Hg3CdSSe3 in R3m by WC => density of states within about 0.2 eV of the Fermi level 0.465 states/eV per atom
B2 NiMn, ε_[110] = +1.6%, uniaxial by DFT (PBEsol) => volume 12 Å³ per atom; vs expt.: unstrained NiMn (Pm-3m): volume 13.23 Å³/atom (diffraction)
Ga3 Os1 in P42/mnm, ε_biax = -2.4% in the (001) plane by r2SCAN meta-GGA => energy relative to the unstrained cell 16.49 meV/atom, mean in-plane stress, positive in tension -6.415 GPa
Bi6 Ga5 In1 in P3m1, ε_biax = -1% in the (0001) plane by DFT (PBEsol) => lowest optical phonon at the zone centre (negative if imaginary) 17.71 cm⁻¹
ZrAgAl2 in P4/mmm, on the lattice of ZrCuAl2 by r2SCAN meta-GGA => phonon-limited resistivity at 300 K 11 μΩ cm
Co1 Fe6 Ni2 Pd3 in C2/m by DFT (PBEsol) => density of states within about 0.4 eV of the Fermi level 0.845 states/eV per atom, spin polarisation near the Fermi level -44.79 %, shear modulus (Hill average) 92.77 GPa, Young's modulus (Hill average) 242.2 GPa, highest zone-centre vibration of the computed cell 307.8 cm⁻¹, largest spin moment on one atom 2.742 μB
Ni1 Pt5 in P4/mmm by r2SCAN meta-GGA (remark: doubtful) => lowest optical phonon at the zone centre (negative if imaginary) 57.21 cm⁻¹
GaS in Pnnm by r2SCAN meta-GGA => volume 23 Å³ per atom; vs expt.: GaS (P63/mmc): volume 21.57 Å³/atom (diffraction)
magnesium germanium nitride (MgGeN2) in R-3m by DFT (PBEsol) => elastic Debye temperature 818.9 K
BaNiPF in P4/nmm, -1.6% biaxial strain in the (001) plane by DFT (PBEsol) => volume 18 Å³ per atom
As1 B3 P1 Sb1 in P3m1 by N12 => static dielectric constant 11
Na5Ge2 in R-3m by HSE06 hybrid DFT (remark: without LO-TO splitting) => highest zone-center phonon 201 cm⁻¹
AgSn in Pmma, on the lattice of AgAl by PBEsol+D3(BJ) => calculated band gap 0.0 eV
Ga5 Ir1 Zr1 in P4/mmm by HSE06 hybrid DFT => calculated band gap 0.0 eV
SrPtGe3 in I4mm, at 5 GPa by HSE12 (remark: without LO-TO splitting) => highest zone-center phonon 248 cm⁻¹
BaAu2Zn2 in I4/mmm by r2SCAN meta-GGA => lowest optical phonon at the zone centre (negative if imaginary) 53.00 cm⁻¹